First-principles data

Task: estimate the r2SCAN meta-GGA result for rhombohedral Au3AsS3 in R3m (remark: without LO-TO splitting).
Answer: top zone-centre optical mode 351 1/cm

Q: What does DFT (PBEsol) give for trigonal MgZn2O3 in P3m1 (remark: without LO-TO splitting)?
A: The top zone-centre optical mode is 620 1/cm.

Q: What does PET-MAD-S 1.6+D3(BJ) (machine-learned potential) give for orthorhombic LiAgH2 in Pmn21 (remark: without LO-TO splitting)?
A: The top zone-centre optical mode is 1165 1/cm.

Q: What does r2SCAN meta-GGA give for α′-Ag3In in Pm-3m (remark: without LO-TO splitting)?
A: The top zone-centre optical mode is 147 1/cm.

Task: estimate the MACE-MPA-0+D3(BJ) (machine-learned potential) result for rhombohedral InSbSe2Te in R3m (remark: without LO-TO splitting).
Answer: top zone-centre optical mode 196 1/cm

Task: estimate the DFT (PBE) result for rhombohedral ordered NaTa0.5Nb0.5O3 in R3 (-0.75% isotropic strain within the (0001) plane) (remark: without LO-TO splitting).
Answer: top zone-centre optical mode 773 1/cm

Q: What does DFT (PBEsol) give for CsCl-type IrGa in Pm-3m (remark: without LO-TO splitting)?
A: The top zone-centre optical mode is 179 1/cm.

Q: What does DFT (PBE) give for hexagonal La2O3 in P6/mmm (relaxed from P321) (remark: without LO-TO splitting)?
A: The top zone-centre optical mode is 554 1/cm.
When La2O3 (P-3m1) is measured, the highest zone-centre phonon is 408 cm⁻¹ (single crystal, Raman spectroscopy).

Task: estimate the PET-OMAD-S (machine-learned potential) result for an ultrathin sheet of MoSSe (+3.6% uniaxial strain along the shortest lattice vector) (remark: without LO-TO splitting).
Answer: top zone-centre optical mode 426 1/cm

Q: What does DFT (PBE) give for zinc-blende GaBi in F-43m (remark: without LO-TO splitting)?
A: The top zone-centre optical mode is 178 1/cm.

Task: estimate the MACE-MPA-0 (machine-learned potential) result for tetragonal MnFeCo in I4mm (remark: without LO-TO splitting).
Answer: top zone-centre optical mode 191 1/cm

Q: What does SevenNet-0 (machine-learned potential) give for trigonal LiSrLaNb3O9 in P3m1 (remark: without LO-TO splitting)?
A: The top zone-centre optical mode is 693 1/cm.

Q: What does r2SCAN meta-GGA give for trigonal ordered In0.5Al0.5N in P3m1 (remark: without LO-TO splitting)?
A: The top zone-centre optical mode is 724 1/cm.

Q: What does DFT (PBE) give for orthorhombic CuBiSCl2 in Cmcm (remark: without LO-TO splitting)?
A: The top zone-centre optical mode is 310 1/cm.

Q: What does PBE+D3(BJ) give for GaSBr in Pmmn (-3.6% uniaxial strain along [010], other dimensions held) (remark: without LO-TO splitting)?
A: The top zone-centre optical mode is 383 1/cm.

Task: estimate the PET-OMat-S (machine-learned potential) result for tetragonal WNbAl6 in P4/mmm (remark: without LO-TO splitting).
Answer: top zone-centre optical mode 367 1/cm

Q: What does DFT-LDA give for rutile-type IrO2 (remark: without LO-TO splitting)?
A: The top zone-centre optical mode is 791 1/cm.
In experiments on IrO2 (P42/mnm), the highest zone-centre phonon is 752 cm⁻¹ (rutile, Raman scattering).

Task: estimate the SevenNet-0+D3(BJ) (machine-learned potential) result for La2GeSiO7 in Cm (remark: without LO-TO splitting).
Answer: top zone-centre optical mode 939 1/cm

Task: estimate the PET-OMAD-S+D3(BJ) (machine-learned potential) result for hexagonal NaCaP in P-62m (remark: without LO-TO splitting).
Answer: top zone-centre optical mode 316 1/cm

Task: estimate the PET-OMat-S (machine-learned potential) result for monoclinic Co4B3 in C2/c (remark: without LO-TO splitting).
Answer: top zone-centre optical mode 720 1/cm

Task: estimate the MEAM (force field) result for tetragonal MnFeCo6 in P4/mmm (remark: without LO-TO splitting).
Answer: top zone-centre optical mode 274 1/cm

Q: What does SevenNet-0 (machine-learned potential) give for trigonal HfSi3C4 in P3m1 (remark: without LO-TO splitting)?
A: The top zone-centre optical mode is 849 1/cm.

Q: What does PET-OMat-S (machine-learned potential) give for TiNbRu2 in P4/mmm (-0.75% uniaxial strain along [110]) (remark: without LO-TO splitting)?
A: The top zone-centre optical mode is 291 1/cm.

Q: What does DFT (PBEsol) give for rock-salt SnP (uniaxial strain ∥ [001]: +3%) (remark: without LO-TO splitting)?
A: The top zone-centre optical mode is 159 1/cm.

Q: What does PBEsol+D3 give for 2H-SnS2 (uniaxial strain ∥ [1-100]: +1%) (remark: without LO-TO splitting)?
A: The top zone-centre optical mode is 335 1/cm.
Experimentally, unstrained SnS2 (P-3m1) has a highest zone-centre phonon of 339 cm⁻¹ (single crystal, room-temperature far-infrared reflectivity).

Q: What does DFT (PBE) give for an ultrathin sheet of SnPtSe4 (uniaxial strain of +2.4% in the sheet plane, transverse to the shortest primitive vector) (remark: without LO-TO splitting)?
A: The top zone-centre optical mode is 224 1/cm.

Q: What does DFT (PBE) give for t-ZrO2 (remark: without LO-TO splitting)?
A: The top zone-centre optical mode is 624 1/cm.
In experiments on it, the highest zone-centre phonon is 648 cm⁻¹ (tetragonal, powder, Raman spectroscopy).

Q: What does PET-OMat-S (machine-learned potential) give for rhombohedral Fe3GaBi in R-3m (remark: without LO-TO splitting)?
A: The top zone-centre optical mode is 237 1/cm.

Task: estimate the r2SCAN+D3(BJ)-ATM result for tetragonal ordered HfSn0.5Si0.5O4 in I-4m2 (remark: without LO-TO splitting).
Answer: top zone-centre optical mode 959 1/cm

Q: What does SevenNet-0 (machine-learned potential) give for hexagonal ordered Pt2Ge0.5Si0.5 in P-6m2 (remark: doubtful: it relaxed to a cell whose proportions differ from the given one's by over 8%; without LO-TO splitting)?
A: The top zone-centre optical mode is 229 1/cm.

Task: estimate the SevenNet-0 (machine-learned potential) result for tetragonal Ba2AlTaO6 in P4/mmm (remark: without LO-TO splitting).
Answer: top zone-centre optical mode 666 1/cm

Task: estimate the r2SCAN meta-GGA result for alpha-quartz SiO2 in P3221 (at a pressure of 6 GPa) (remark: without LO-TO splitting).
Answer: top zone-centre optical mode 1155 1/cm
Measurements on SiO2 (P3221) at ambient pressure find a highest zone-centre phonon of 1157 cm⁻¹ (1.5 K, infrared reflectivity fit).